| crystal | space group | system | experiment | functional | remark | result |
|---|---|---|---|---|---|---|
| NbTi₃O₈ | C2/m, No. 12 | -1.2% axial strain in the [100] direction | - | GGA-PBE | doubtful | density of states within about 0.4 eV of the Fermi level 0.358 states/eV per atom; spin polarisation near the Fermi level 22.05 % |
| Sn2SSe | Fd-3m | - | - | MS2 | - | calculated band gap 0.00 eV |
| Mo₂GaC MAX phase | - | -2.4% (0001) biaxial strain | - | PET-OMAD-S (machine-learned potential) | - | volume 12.8 Å³ per atom |
| SnSi₅C₄Ge₂ | P3m1, No. 156 | +0.5% (10-10) biaxial strain | - | LDA | - | calculated band gap 0.00 eV |
| Pb₃SnRu₂O₉ | P4/mmm, No. 123 | +1% (110) biaxial strain | - | GGA-PBEsol | - | calculated band gap 0.00 eV |
| ordered WS₁.₅Se₀.₅ | P3m1, No. 156 | - | - | HSE06@PBE | - | calculated smallest direct gap 2.010 eV |
| Ga₂AsBi | P-4m2, No. 115 | under 1 GPa | - | SCAN | doubtful: the cells may differ in a second way, such as a distortion that only some of them made, so their differences needn't come from the stated change | density of states within about 0.2 eV of the Fermi level 0.383 states/eV per atom; mean Fermi velocity 10.85 10⁵ m/s |
| MgInAlO₄ | Imma, No. 74 | - | - | MACE-MPA-0 (machine-learned potential) | - | shear modulus (Hill average) 76.07 GPa; Young's modulus (Hill average) 196.5 GPa |
| Nb3Ta3PtAl | R3 | - | - | PW91 | - | energy of formation -0.29 eV per atom |
| alpha-GeSe | - | - | smallest direct gap = 1.15 eV (single crystal, room-temperature absorption) | r²SCAN+rVV10 | - | calculated smallest direct gap 1.080 eV |
| In₂B₅P₂Sb₅ | Cm, No. 8 | - | - | PBE+D4 | - | density of states within about 0.4 eV of the Fermi level 0.230 states/eV per atom |
| ordered GaSe₀.₆₂₅S₀.₃₇₅ | P3m1, No. 156 | +1% (0001) biaxial strain, out-of-plane dimension fixed | - | r²SCAN+D3(BJ) | - | calculated band gap 1.39 eV |
| hexagonal ReB₂ | - | - | - | LDA | - | density of states within about 0.2 eV of the Fermi level 0.214 states/eV per atom |
| ordered InP₀.₂As₀.₈ | R3m, No. 160 | - | - | GFN1-xTB (tight binding) | - | volume 27.8 Å³ per atom |
| Pt₃S₂Se₄ | Cm, No. 8 | +2% axial strain in the [001] direction | - | LDA | - | longest distance from S to its first shell of neighbours 2.409 Å; mean transverse strain -0.495 % |
| Ta₂Nb₃C₂N₃ | Amm2, No. 38 | +2.4% (001) biaxial strain | - | r²SCAN | - | lattice constant a 2.935 Å; lattice constant b 3.068 Å; lattice constant c 25.49 Å; density 10.22 g/cm³; mean distance to the nearest neighbour 2.251 Å; shortest distance from N to its first shell of neighbours 2.225 Å |
| GeSi₂O₆ | C222, No. 21 | -0.8% axial strain in the [001] direction | - | GGA-PBE | doubtful: the differences between the cells may be largely numerical noise or rounding | hole mass (harmonic mean over directions) 2.857 m_e |
| CaPd₂Ge₂ | I4/mmm, No. 139 | lattice parameters set to CaNi₂Ge₂ values | - | GGA-PBEsol | - | density of states within about 0.2 eV of the Fermi level 0.528 states/eV per atom; Drude plasma energy (mean over directions) 5.021 eV; Drude plasma energy (in the basal plane) 4.716 eV; Drude plasma energy (along c) 5.581 eV; resistivity times mean free path, ρλ (mean over directions) 10.84 10⁻¹⁶ Ω m²; resistivity times mean free path, ρλ (in the basal plane) 10.78 10⁻¹⁶ Ω m² |
| PbO | - | 2D sheet, lattice parameters set to SnO values | - | RPBE | - | electron affinity 1.77 eV |
| Co₃NiSi₈ | C2/m, No. 12 | -2.4% axial strain in the [001] direction | - | GFN1-xTB (tight binding) | - | energy relative to the unstrained cell 2.963 meV/atom; uniaxial stress, positive in tension -2.938 GPa |
| VO₂ | I4/mmm, No. 139 | - | VO2 (monoclinic M1, P21/c): bulk modulus = 213 GPa (300 K, high-pressure powder XRD) | GGA-PBE | - | bulk modulus 80 GPa |
| NiRu | P4/mmm | on the lattice of NiFe | - | GGA-PBE | - | density of states within about 0.2 eV of the Fermi level 1.182 states/eV per atom; mean Fermi velocity 4.183 10⁵ m/s; largest spin moment on one atom 0.000 μB; Drude plasma energy (mean over directions) 7.920 eV; Drude plasma energy (in the basal plane) 8.140 eV; Drude plasma energy (along c) 7.462 eV |
| Li₂PdIn | F-43m, No. 216 | +1.5% axial strain in the [111] direction | - | GGA-PBE | - | calculated band gap 0.00 eV |
| ordered AlSe₀.₇₅S₀.₂₅ | P3m1, No. 156 | +3% (0001) biaxial strain, out-of-plane dimension fixed | - | LDA | - | mean electron mass 0.65 electron masses |
| SnGeO4 | Cmmm | +4.5% uniaxial strain along [100] | - | HSE06@PBE | - | calculated smallest direct gap 2.453 eV |
| GeSSe | - | 2D sheet | - | MS2 | - | energy of formation -0.21 eV per atom |
| Pb3ZrTi2O9 | Cmmm | - | - | LDA+U | doubtful | hole mass (harmonic mean over directions) 0.487 m_e |
| MnCoPdNi | Pmm2 | -2% biaxial strain in the (001) plane | - | GGA-PBE | - | density of states within about 0.2 eV of the Fermi level 0.746 states/eV per atom; mean Fermi velocity 2.930 10⁵ m/s; spin polarisation near the Fermi level -54.94 %; largest spin moment on one atom 3.344 μB; energy relative to the unstrained cell 10.76 meV/atom; mean in-plane stress, positive in tension -6.311 GPa |
| PtPdNi₂Ge₄ | Pm, No. 6 | - | - | GGA-PBEsol | - | energy of formation -0.42 eV per atom |
| zinc-blende GaAs | - | shear strain of +4.5% between the [110] and [001] directions | - | GGA-PBE | - | energy relative to the unstrained cell 7.617 meV/atom; shear stress 2.278 GPa |
| Fe3Co4Ni5 | P2/m | - | - | MEAM (force field) | without LO-TO splitting | top optical phonon 304 cm⁻¹ |
| CrPtS₄ | P2/m, No. 10 | - | - | rVV10 | - | density of states within about 0.2 eV of the Fermi level 0.461 states/eV per atom; spin polarisation near the Fermi level 41.74 %; largest spin moment on one atom 2.353 μB |